Task: estimate the VASP (PBE, half hole) result for the H₃C–Si–Si–NH₂ surface dimer under −0.5% strain.
Answer: ΔEB(Si 2p) of the right atom 0.68 eV

Q: What does DFT-PBE give for LiBa2MgSi2 (P-4m2)?
A: The cell volume per atom is 28 Å^3/atom.

Task: estimate the PET-MAD, on structures that it relaxed and DFT didn't result for LaZnGa(10-12) surface (P6₃mc) (remark: on the Zn side of (10−12), nearest to Ga and Zn).
Answer: MLIP activation barrier Ea for dissociation of adsorbed N₂ at MLIP-optimized geometries 0.77 eV, transition-state energy for N₂ dissociation (MLIP energies and geometries) -0.08 eV and co-adsorption energy of neighbouring N₂ fragments from a machine-learning interatomic potential at its own optimised geometries -1.37 eV

Task: estimate the DFT-r2SCAN result for interstitial O in Na₉Li₁₉Si₇O₂₈ (P1).
Answer: interstitial oxygen binding energy 0.09 eV and relaxation volume Ω_rel of an interstitial oxygen atom 11.9 Å3

Q: What does r2SCAN+rVV10 give for CaLaI₅ (P2/m)?
A: The calculated electronic band gap is 2.1 eV.

Q: What does r2SCAN+rVV10 give for LaPt(110) surface (Pmma)?
A: The work function Φ is 2.8 eV.

Task: estimate the DFT-PBE result for B2 YRh (Pm-3m).
Answer: enthalpy of formation -0.8 eV per atom
As measured, YRh (Pm-3m) has a formation enthalpy of -152 kJ/mol.

Task: estimate the r2SCAN+rVV10 result for Tm₂TeS₂ (Immm) (remark: 4f moments left out).
Answer: magnetization M 0.0 μB/atom